Simulation summary

Experimentally, unstrained V4Zn5 (I4/mmm) has a volume of 14.22 Å³/atom (diffraction). Calculations on V4Zn5 in I4/mmm (+0.8% biaxial strain in the (001) plane) with LDA yield a cell volume per atom of 13 Å³/atom.
Calculations on ordered Mg0.75Zn0.25O in R-3m (under biaxial strain of -3% in the (0001) plane) with rigid-ion Morse (force field) yield a cell volume per atom of 9 Å³/atom.
Experimentally, Pt3Te4 (R-3m) has a volume of 23.21 Å³/atom (diffraction). With PBE+D3(BJ), we obtain for mitrofanovite Pt3Te4 a cell volume per atom of 23 Å³/atom.
Calculations on V5W5Si6 in Cm with PBE yield a cell volume per atom of 14 Å³/atom.
With PBEsol, we obtain for ScYAl2O6 in P-3m1 a cell volume per atom of 11 Å³/atom.
With rigid-ion Morse (force field), we obtain for SnGeSi2O8 in Pmmm a cell volume per atom of 10 Å³/atom.
With r2SCAN, we obtain for Bi2LuAlO6 in P4/mmm a cell volume per atom of 13 Å³/atom.
With MEAM (force field), we obtain for MnFe in P4/mmm (under biaxial strain of -3% in the (100) plane) a cell volume per atom of 12 Å³/atom.
Experimentally, LaNbO4 (C2/c) has a volume of 13.95 Å³/atom (diffraction). Calculations on LaNbO4 in P2/c with PBEsol yield a cell volume per atom of 14 Å³/atom.
Calculations on HfCoGa in P-62m (-1.5% biaxial strain in the (10-10) plane) with PBEsol yield a cell volume per atom of 14 Å³/atom.
Calculations on GeSb2S4 in R-3m (under biaxial strain of +1% in the (0001) plane) with rVV10 yield a cell volume per atom of 24 Å³/atom.
With PBE, we obtain for BaSrHf2O6 in P4/mmm a cell volume per atom of 15 Å³/atom.